DFT results

Task: estimate the r2SCAN+rVV10 result for rhombohedral C2N3Zr5 (space group R-3m).
Answer: density of states within about 0.2 eV of the Fermi level 0.234 states/eV per atom

Q: What does PBEsol give for orthorhombic ordered Zr0.5Ti0.5Si (space group Pmn2_1) (uniaxial [001] strain of -3%, laterally clamped)?
A: The density of states within about 0.2 eV of the Fermi level is 0.271 states/eV per atom, the energy relative to the unstrained cell is 15.91 meV/atom and the uniaxial stress, positive in tension is -10.37 GPa.

Task: estimate the r2SCAN+D3(BJ) result for HfZr2S3Se3 (space group P3m1) (-4.5% uniaxial strain along [11-20], other dimensions held).
Answer: energy relative to the unstrained cell 22.57 meV/atom and uniaxial stress, positive in tension -6.919 GPa

Experiment gives WMoSe4 (alloy, P63/mmc) a smallest direct gap of 1.56 eV (optical absorption at room temperature).
Q: What does HSE06@PBE give for WMoSe4 (space group P-6m2)?
A: The theoretical smallest direct gap is 1.819 eV.

Task: estimate the PBEsol result for orthorhombic Hf2MgO5 (space group Cmcm) (uniaxial strain ε = +1.5% along [001]).
Answer: longest distance from Mg to its first shell of neighbours 2.291 Å and mean transverse strain -0.305 %

Q: What does PET-OMat-S (machine-learned potential) give for half-Heusler GePtTi (space group F-43m)?
A: The volume is 18 Å³/atom.

Task: estimate the PBE result for RhIrO4 (space group Cmmm) (-2% biaxial strain in the (100) plane).
Answer: density of states within about 0.2 eV of the Fermi level 0.536 states/eV per atom, energy relative to the unstrained cell 18.00 meV/atom and mean in-plane stress, positive in tension -13.53 GPa

Experimentally, CaCu2Si2 (I4/mmm) at ambient pressure has a volume of 16.32 Å³/atom (diffraction).
Task: estimate the PBEsol result for CaCu2Si2 (space group I4/mmm) (at 6 GPa).
Answer: volume 15 Å³/atom

Q: What does PET-OMat-S (machine-learned potential) give for InB2Sb2As (space group P3m1) (at 6 GPa)?
A: The volume is 20 Å³/atom.

Task: estimate the PBEsol result for orthorhombic ClO4PSn2 (space group Ama2) (ε_biax = -0.8% in the (001) plane).
Answer: hole mass (harmonic mean over directions) 0.637 m_e, energy relative to the unstrained cell 0.815 meV/atom and mean in-plane stress, positive in tension -0.691 GPa

Task: estimate the PW91 result for trigonal Ag9BiInSb (space group P3m1) (remark: doubtful: it includes the strain energy of another functional's geometry).
Answer: formation energy 0.0 eV/atom

Task: estimate the PBE result for TbMnB3 (space group Cmcm).
Answer: formation energy -0.3 eV/atom

Task: estimate the AM05 result for cubic Ba2IrO6Sr (space group Fm-3m) (remark: not the ground state).
Answer: density of states within about 0.2 eV of the Fermi level 0.315 states/eV per atom, spin polarisation near the Fermi level 29.03 % and largest spin moment on one atom 1.015 μB

Q: What does rSCAN give for rhombohedral AgCo (space group R-3m)?
A: The density of states within about 0.2 eV of the Fermi level is 0.542 states/eV per atom, the mean Fermi velocity is 5.360 10⁵ m/s, the spin polarisation near the Fermi level is -53.12 % and the largest spin moment on one atom is 2.010 μB.

In the lab, unstrained AsMgNa (P4/nmm) shows a volume of 23.26 Å³/atom (diffraction).
Q: What does r2SCAN give for tetragonal AsMgNa (space group P4/nmm) (uniaxial strain ε = -1.5% along [100])?
A: The volume is 23 Å³/atom.

Q: What does r2SCAN give for hexagonal HfN2W (space group P-6m2) (at 8 gigapascals) (remark: doubtful)?
A: The longest distance from N to its first shell of neighbours is 2.573 Å.

As measured, unstrained GaP (F-43m) has a highest zone-centre phonon of 366 cm⁻¹ (300 K, infrared reflectivity).
Q: What does PBEsol give for 2H-gallium(III) phosphide (+4.5% biaxial strain in (11-20), no Poisson relaxation) (remark: without LO-TO splitting)?
A: The highest zone-center phonon is 329 cm-1.

Task: estimate the r2SCAN result for orthorhombic CrF5In (space group Cmcm).
Answer: theoretical gap between filled and empty bands at the mesh's k-points, which can be wider than the band gap (0 if under 0.1 eV) 1.12 eV

Task: estimate the revPBE+D3(BJ) result for trigonal ordered BiTe0.5Se0.5 (space group P3m1) (ε_biax = +2.25% in the (0001) plane) (remark: doubtful: the gap is so narrow that the bands may be crossed or inverted).
Answer: theoretical band gap 0.0 eV

In experiments on In2O3 (phase not stated), the Young's modulus is 160.03 GPa (film, 298 K, crystallised by plasma bombardment at -800 V bias, on glass, 30 nm indentation depth, nanoindentation).
Task: estimate the vdW-DF-C09 result for In2O3 (space group P-3m1).
Answer: shear modulus (Hill average) 38.43 GPa, Young's modulus (Hill average) 106.4 GPa, elastic constant C11 264.3 GPa, elastic constant C12 165.4 GPa and elastic constant C13 121.3 GPa

Q: What does MACE-MPA-0 (machine-learned potential) give for tetragonal Ba2O6PbZr (space group P4/mmm)?
A: The lowest optical phonon at the zone centre (negative if imaginary) is -60.51 cm⁻¹.

Task: estimate the SevenNet-l3i5 (machine-learned potential) result for hexagonal Na6OSi (space group P-6m2).
Answer: volume 23 Å³/atom

Q: What does revPBE give for tetragonal Li2MoO6Ti (space group P4/mmm)?
A: The theoretical band gap is 0.0 eV.

Q: What does MACE-MPA-0 (machine-learned potential) give for orthorhombic La4Mn3RuSi4 (space group Pmm2)?
A: The lowest optical phonon at the zone centre (negative if imaginary) is 64.89 cm⁻¹.

Q: What does rev-vdW-DF2 give for InB3N4 (space group Imm2) (at 3 GPa) (remark: doubtful)?
A: The lattice constant b is 11.70 Å.

Task: estimate the PBE result for rhombohedral GeSe2Zn (space group R-3m).
Answer: volume 21 Å³/atom

Q: What does MACE-MPA-0 (machine-learned potential) give for orthorhombic Hf2N5Ta3 (space group Amm2)?
A: The lowest optical phonon at the zone centre (negative if imaginary) is 63.84 cm⁻¹.

Q: What does PBE give for trigonal ordered Ga0.5Al0.5As0.5Sb0.5 (space group P3m1) (-1.5% biaxial strain in (0001), no Poisson relaxation)?
A: The energy relative to the unstrained cell is 5.229 meV/atom and the mean in-plane stress, positive in tension is -2.068 GPa.

Task: estimate the PBE+U result for rhombohedral CrGaO6Sr3 (space group R-3c).
Answer: magnetic moment 0.0 μB/atom

Q: What does PBE+D3(BJ) give for monoclinic BiSbSe2Te (space group C2/m) (uniaxial strain ε = -1% along [001])?
A: The longest distance from Te to its first shell of neighbours is 3.190 Å and the mean transverse strain is 0.352 %.

Q: What does PBE give for LuYPCl (space group R3m)?
A: The density of states within about 0.2 eV of the Fermi level is 0.365 states/eV per atom and the mean Fermi velocity is 5.193 10⁵ m/s.

Q: What does PBEsol give for orthorhombic IrSi2V (space group Pmc2_1) (ε_biax = -3% in the (001) plane)?
A: The volume is 13 Å³/atom.